Simulation summary

r2SCAN run on Al4O12ScY3 (Pm) finished: mean atomic volume = 10.0 Å³ per atom
r2SCAN run on C2MnMo2 (Cmcm) finished: mean atomic volume = 10.7 Å³ per atom
r2SCAN run on Mo2Sb2Ta3 (I4/mmm) finished: mean atomic volume = 20.3 Å³ per atom
r2SCAN run on K3NaLa4O8 (R-3m) finished: mean atomic volume = 17.9 Å³ per atom
r2SCAN+rVV10 run on F6GaY (R-3) finished: mean atomic volume = 13.6 Å³ per atom
r2SCAN+rVV10 run on As16Cd13Mg4Sr7 (P3m1), spin-unpolarized finished: mean atomic volume = 24.9 Å³ per atom
r2SCAN run on CuGe2Hf2Zn (Immm) finished: mean atomic volume = 16.3 Å³ per atom
r2SCAN+rVV10 run on AlNa3Te3 (C2/m) finished: mean atomic volume = 33.4 Å³ per atom; vs measured: AlNa3Te3 (P21/c): volume = 31.50 Å³/atom (diffraction)